Calculated properties

DFT-LDA run on SbBN₂ (#187) finished: DOS near EF (about ±0.2 eV) = 0.476 states/eV per atom, mean magnitude of the group velocity on the Fermi surface = 5.431 10⁵ m/s
MEAM (force field) run on Mn2Fe2Ni (Fmm2) finished: mean atomic volume = 11.9 Å³ per atom
WC run on PdNiGe₂ (#26), -3% isotropic strain within the (001) plane finished: DOS near EF (about ±0.2 eV) = 0.294 states/eV per atom
DFT (PBE) run on Ba₂WO₅ (#62) finished: density = 7.006 g/cc, nearest-neighbor distance averaged over all atoms = 2.116 angstrom, lattice parameter a = 7.541 angstrom, b-axis length = 5.800 angstrom, lattice parameter c = 11.67 angstrom, avg. NN distance at the Ba site (10 neighbors) = 2.898 angstrom [observed: a = 7.383, b = 5.714, c = 11.47 Å (single crystal, single-crystal X-ray diffraction, on the paper's own axes)]
DFT (PBEsol) run on Cs (Im-3m) finished: DOS near EF (about ±0.2 eV) = 1.282 states/eV per atom, mean magnitude of the group velocity on the Fermi surface = 5.317 10⁵ m/s
DFT-LDA run on Ba₂TiSnO₆ (#123), -0.75% isotropic strain within the (001) plane finished: mean atomic volume = 12.9 Å³ per atom
DFT (PBEsol) run on CaB₆ (calcium boride) (#221) finished: mean atomic volume = 10.1 Å³ per atom [observed: volume 10.17 Å³/atom (diffraction)]
revPBE run on wurtzite InSb (P63mc) (remark: doubtful) finished: Voigt–Reuss–Hill shear modulus = 17.57 GPa, VRH Young's modulus = 45.01 GPa, c11 = 58.83 GPa, c12 = 26.97 GPa, c13 = 16.06 GPa, c33 = 72.21 GPa [observed: InSb (F-43m): shear modulus 22.1 GPa (isotropic average of measured elastic constants); InSb (zincblende, F-43m): Young's modulus 61.9 GPa (isotropic polycrystal average)]